First-principles data

InTe (P63/mmc, hexagonal), 2D slab, 3-layer
functional: PBE+D3(BJ)
ionisation energy: 4.89 eV

chalcopyrite AgInSe2, (110) surface, t_film = 6.4 Å
functional: DFT-PBEsol
ionisation energy: 5.63 eV

GaTeCl (Pnnm), sheet, 1 layer
functional: r²SCAN+D3(BJ)
ionisation energy: 6.84 eV

low quartz (SiO2), (0001) surface, t_film = 7.3 Å
functional: DFT (r2SCAN)
ionisation energy: 8.78 eV
experiment: SiO2 (amorphous): ionisation energy 9.4 eV

InGa2As3 (Imm2, orthorhombic), (100) surface, t_film = 8.1 Å
functional: DFT-PBE
remark: doubtful: the cell isn't fully relaxed
ionisation energy: 4.82 eV

Tl2O (R-3m), sheet, 1 layer
functional: DFT (r2SCAN)
ionisation energy: 5.02 eV

InAlSeTe (P3m1, trigonal), 2D slab, number of layers: 1
functional: DFT (r2SCAN)
remark: doubtful
ionisation energy: 6.40 eV

Cu2O (Pn-3m), (111) surface, 9.8 Å film
functional: hybrid DFT (HSE06)
ionisation energy: 5.45 eV
experiment: ionisation energy 5.54 eV (cuprite, simple cubic, (111) face, 300 K, photoemission with 6 eV laser light)

rock salt PbSe (Fm-3m, cubic), (001) surface, t_film = 18.3 Å
functional: PW91
ionisation energy: 4.43 eV

Sb3GaSe4Te2 (Cm), sheet, 1 layer
functional: PBE+D3(BJ)
remark: doubtful
ionisation energy: 4.55 eV

half-Heusler HfNiSi, (110) surface, t_film = 8.1 Å
functional: DFT-PBEsol
ionisation energy: 4.04 eV

CdZn2S3 (I-4m2, tetragonal), (100) surface, t_film = 7.9 Å
functional: RPBE
ionisation energy: 5.93 eV

zinc blende InSb, (110) surface, t_film = 7.0 Å
functional: DFT-PBE
ionisation energy: 4.60 eV
experiment: ionisation energy 4.84 eV (single crystal, (110) face, 1x1 surface)

wurtzite InP (P63mc), (11-20) surface, 8.4 Å film
functional: PBE+D4
ionisation energy: 5.39 eV
experiment: InP (F-43m): ionisation energy 5.75 eV

CdV2O6 (C2/m), (010) surface, 5.4 Å film
functional: DFT (r2SCAN)
ionisation energy: 7.88 eV

LiOH (P4/nmm), sheet, 3 layers
functional: rev-vdW-DF2
ionisation energy: 5.10 eV

Sb4S3Te3, neutral Te vacancy (6-fold site) in a sheet, supercell size: 20 atoms
functional: PBE+D3(BJ)
ionisation energy: 5.55 eV

SiSn (Pmma, orthorhombic), (001) surface, slab thickness 6.1 Å, H-passivated
functional: DFT (r2SCAN)
ionisation energy: 5.20 eV

InGaSe2 (Cm, monoclinic), 2D slab, 2-layer
functional: HSE06@PBE
remark: doubtful
ionisation energy: 5.47 eV

In2Ga3As5 (R3m), (11-20) surface, 4.1 Å film
functional: optB88-vdW
ionisation energy: 5.16 eV

CaMg2Sb2 (P-3m1), (10-11) surface, 14.2 Å film
functional: DFT-PBEsol
ionisation energy: 4.92 eV

InCl, (001) thin film, ~9 Å thick, outermost In replaced by Au
functional: DFT-PBE
ionisation energy: 6.37 eV

PtS2, sheet
functional: hybrid DFT (HSE06)
ionisation energy: 7.04 eV

Cs2MoTlF6 (Fm-3m, cubic), (110) surface, t_film = 13.5 Å
functional: HSE06@PBE
ionisation energy: 4.23 eV

GaS (R-3m, rhombohedral), 2D slab, 3-layer
functional: PBE+D3(BJ)
ionisation energy: 5.74 eV
experiment: GaS (P63/mmc): ionisation energy 6.5 eV (ultraviolet photoemission in ultrahigh vacuum)

GeSiO4 (P-421m, tetragonal), (001) surface, t_film = 11.1 Å
functional: DFT-PBE
ionisation energy: 6.40 eV

WMoTe4 (Pmma, orthorhombic), 2D slab, number of layers: 1
functional: WC
ionisation energy: 4.79 eV

RbSbF6 (R-3, rhombohedral), (11-20) surface, t_film = 15.5 Å
functional: HSEsol
ionisation energy: 11.49 eV

In2TeS (Pmn21, orthorhombic), (100) surface, t_film = 8.4 Å
functional: DFT-PBE
ionisation energy: 5.30 eV

alpha-GeSe, 2D slab, 3-layer
functional: DFT-PBE
ionisation energy: 4.46 eV
experiment: GeSe (orthorhombic (GeS-type, Pnma)): ionisation energy 5.47 eV (photoemission)

cotunnite-type CaH2, (010) surface, t_film = 7.1 Å
functional: DFT-PBEsol
ionisation energy: 4.35 eV

wurtzite SiGe (P63mc), (10-10) surface, 13.6 Å film, hydrogen-capped
functional: DFT-PBEsol
ionisation energy: 4.30 eV